Calculated properties

F3 Mo1 Na3 O3 in R3, (0001) plane strained biaxially by -1.5%
functional: HSE06 hybrid DFT
calculated bandgap energy: 5.61 eV

Ba2As in I4/mmm, +3% biaxial strain in the (100) plane, other dimensions held
functional: HSE06 hybrid DFT
calculated bandgap energy: 0.00 eV

B1 Te1 Zr2 in R$\bar{3}$m
functional: r2SCAN meta-GGA
calculated bandgap energy: 0.00 eV

Hg2 Mg1 S6 Zn3 in P3m1
functional: HSE06 hybrid DFT
calculated bandgap energy: 1.84 eV

Ag$_2$ZnSnS$_4$ (silver zinc tin sulfide) in Pc
functional: r2SCAN meta-GGA
calculated bandgap energy: 1.09 eV

Br1 Cs2 I1 Na2 O1 in I4mm
functional: HSE06 hybrid DFT
calculated bandgap energy: 2.79 eV

Ga1 Ru3 in Fm$\bar{3}$m, using the Fe$_3$Ga cell parameters
functional: r2SCAN-L
calculated bandgap energy: 0.00 eV

Ag1 Cs1 I2 in P4/nmm
functional: DSH+SOC
calculated bandgap energy: 3.58 eV

Al1 As1 B5 P5 in Pm, [010] axis strained uniaxially by -1%
functional: HSE06 hybrid DFT
remark: doubtful
calculated bandgap energy: 0.37 eV

Sc2AlN3 in C2/m
functional: HSE06 hybrid DFT
calculated bandgap energy: 1.39 eV

delta-tungsten carbide, applied [0001]–[11$\bar{2}$0] shear of +4.5%
functional: DFT-LDA
calculated bandgap energy: 0.00 eV
measured: unstrained WC (P-6m2): band gap = 0 eV (a metal, no gap)

K1 S4 Se4 in I$\bar{4}$
functional: r2SCAN meta-GGA
calculated bandgap energy: 0.00 eV

TeSe3O in P1, +2% biaxial strain in the (010) plane
functional: r2SCAN meta-GGA
calculated bandgap energy: 1.37 eV

TaNbC in Fmmm
functional: HSE06 hybrid DFT
calculated bandgap energy: 0.00 eV

S6 Te2 Zr1 in C2/m
functional: LDA (VWN)
calculated bandgap energy: 0.89 eV

2H-silicon, (11$\bar{2}$0) plane strained biaxially by -1%
functional: CAM-B3LYP
calculated bandgap energy: 3.52 eV
measured: unstrained Si (4-layer polytype, P63/mmc): band gap = 1.2 eV (optical transmission)

Al4 As4 Cd3 O4 Zn1 in P1
functional: DFT (PBEsol)
calculated bandgap energy: 0.39 eV

RbNiPF6 in P3
functional: optPBE-vdW
calculated bandgap energy: 1.11 eV

Rh3 Sb1 in Pm$\bar{3}$m, (001) plane strained biaxially by +1.2%
functional: DFT (PBEsol)
calculated bandgap energy: 0.00 eV

Mo1 Ni2 Si3 in R3m
functional: DFT-LDA
calculated bandgap energy: 0.00 eV

Be2 S4 Se1 Zn3 in I$\bar{4}$m2, applied [100]–[001] shear of +3.6%
functional: evGW0@r2SCAN
calculated bandgap energy: 4.22 eV

Cu3 K1 Se2 in P$\bar{3}$m1
functional: evGW@r2SCAN
calculated bandgap energy: 1.89 eV

Al1 Ga1 In2 Se4 in P1
functional: MGGAC
calculated bandgap energy: 0.82 eV

Cu1 Ge1 Ti2 in P4/mmm, +1% (001) biaxial strain, out-of-plane dimension fixed
functional: HSEsol
calculated bandgap energy: 0.00 eV